DFT results

PBE+D3(BJ) gives the (11-20) surface plane of CuPt-ordered In2PAs (R3m, no. 160) (thickness t = 8.5 Å) (remark: doubtful: it includes the strain energy of another functional's geometry) a surface energy of 0.70 J/m².
GGA-PBEsol gives a neutral Y self-interstitial in zircon-type YAsO4 (I4_1/amd, no. 141) (periodic cell with 36 atoms) a net spin moment of the cell of 1 μB and a largest spin moment on one atom of 0.104 μB.
GGA-PBE gives Ta3Mo2WN6 (P3) (remark: doubtful: the average over energy may be far from the value at the Fermi level itself, and can even change the other way) a density of states within about 0.4 eV of the Fermi level of 0.470 states/eV per atom.
HSE06@PBE gives a two-dimensional crystal of Ge2SSe (Pmc2_1, no. 26) (2 layers thick) a theoretical smallest direct gap of 1.844 eV. Measurements on bulk Ge2SSe (alloy, Pnma) find a smallest direct gap of 1.38 eV (polarised absorption and photoreflectance).
r²SCAN gives the (100) surface of Ga4AlPAs4 (Imm2) (8.0 Å film) (remark: doubtful: the k-points may have missed a band edge, or a crossing of bands) an electron affinity of 3.99 eV.
GGA-PBEsol predicts that Zn substituting for Ag (site 1 of 2) in ε-Ag3Sn (Pmmn) (16.7% Zn) has a density of states within about 0.4 eV of the Fermi level of 0.262 states/eV per atom.
r²SCAN gives HfZrTi2N4 (Pmmm, no. 47) a density of states within about 0.4 eV of the Fermi level of 0.400 states/eV per atom.
RPBE gives a neutral O-site vacancy in CaSbAsO6 (P312, no. 149) (27-atom host supercell, chemical potentials taken from the elemental phases) (remark: doubtful: it includes the strain energy of another functional's geometry) a formation energy of 3.04 eV.
GGA-PBE predicts that the (110) surface plane of InBTeF4 (F-43m, no. 216) (thickness t = 13.6 Å) (remark: doubtful: the cells may differ in a second way, such as a distortion that only some of them made, so their differences needn't come from the stated change) has a surface energy of -0.72 J/m².
r²SCAN+rVV10 gives the (001) surface plane of scheelite-type PbMoO4 (thickness t = 12.0 Å) an ionization energy of 7.20 eV.
GGA-PBEsol predicts that SnGeTe2 (P4/mmm, no. 123) has a formation energy of -0.16 eV per atom.
GGA-PBEsol predicts that galena (PbS) (Fm-3m, no. 225) has a volume of 25.8 Å³ per atom. Measurements on it find a volume of 26.06 Å³/atom (250 K, diffraction).
GGA-PBE gives L1₂-ordered AgPd3 a density of states within about 0.4 eV of the Fermi level of 0.990 states/eV per atom, a shear modulus (Hill average) of 44.66 GPa, a Young's modulus (Hill average) of 121.6 GPa, a highest zone-centre vibration of the computed cell of 200.4 cm⁻¹, a Poisson's ratio (Hill average) of 0.361 and a longitudinal speed of sound in a polycrystal of 4.281 km/s.
HSE03 predicts that a film with its surfaces parallel to the (100) planes of Li2VAlO4 (roughly 10 angstroms thick, using the ordered phase's crystallographic axes) has an electron affinity of 1.56 eV.
LAK predicts that a Te-for-Se substitution in rock-salt CaSe (1 out of 16) (remark: doubtful: it includes the strain energy of another functional's geometry) has a substitution energy of 1.23 eV.
r²SCAN+D3(BJ) gives a Zn-for-In substitution in InBSb2 (P-4m2, no. 115) (25% Zn-doped) a density of states within about 0.4 eV of the Fermi level of 0.190 states/eV per atom.
GGA-PBEsol gives Sb substituting for Si in Ge7Si (Amm2) (1 in 4) (remark: doubtful) a substitution energy of 0.66 eV.
LDA predicts that a Si-for-As substitution (site 4 of 5) in Ga3Al2As5 (Cm, no. 8) (1 out of 15) (remark: doubtful: it includes the strain energy of another functional's geometry) has a substitution energy of 1.44 eV.
GGA-PBEsol predicts that LiAgTaNbO6 (R3, no. 146) has an elastic Debye temperature of 408.1 K.
GFN1-xTB (tight binding) predicts that CuAu-ordered Ga2PAs (P-4m2) has a volume of 23.2 Å³ per atom.
LDA gives a two-dimensional crystal of ZrSeTe (P-3m1, no. 164) (3 layers thick) a density of states within about 0.2 eV of the Fermi level of 0.238 states/eV per atom.
LDA predicts that the (001) surface plane of MgC2 (I4/mmm, no. 139) (thickness t = 16.9 Å) has an ionization energy of 6.96 eV.
GGA-PBE predicts that HfTiN2 (P-6m2, no. 187) has a lattice constant a of 3.058 Å, a lattice constant c of 5.280 Å, a density of 9.879 g/cm³, a mean distance to the nearest neighbour of 2.191 Å and a shortest distance between two atoms of 2.177 Å.
GGA-PBEsol predicts that a film with its surfaces parallel to the (0001) planes of AuAg3 (around 9 angstroms thick, outermost silver swapped out for palladium) has a work function of 5.31 eV.
GGA-PBEsol gives the (100) surface plane of PtNiAl2 (P2_1, no. 4) (thickness t = 14.2 Å) a work function of 4.54 eV.
SevenNet-l3i5 (machine-learned potential) predicts that the (11-20) surface of Ga4AlP4As (R3m) (7.8 Å film) has a surface energy of 0.70 J/m².
HSE06@PBE gives Mg2AlInP2O10 (P21) a theoretical widest gap near the Fermi level of 5.686 eV and a theoretical gap between filled and empty levels of 5.686 eV.
GGA-PBEsol predicts that PtBi2 (I4/mmm, no. 139) has a lowest optical phonon at the zone centre (negative if imaginary) of 35.01 cm⁻¹.
GGA-PBE gives rutile-type IrO2 a density of states within about 0.4 eV of the Fermi level of 0.495 states/eV per atom.
PBE0@PBE predicts that the (11-20) surface plane of AlBAs2 (R3m, no. 160) (thickness t = 7.4 Å) has a theoretical smallest direct gap of 2.357 eV.
HSE06 predicts that ZnGeN2 (R3m, no. 160) (ε_biaxial = -0.8%, strain plane (0001) in the ordered-cell basis) has a theoretical widest gap near the Fermi level of 0.590 eV and a theoretical gap between filled and empty levels of 0.590 eV. Experimentally, unstrained ZnGeN2 (Pna21) has a band gap of 3.3 eV (approximate value).
HSE06@PBE predicts that the (110) surface plane of β-Y2Si2O7 (thickness t = 5.4 Å) has an ionization energy of 7.43 eV.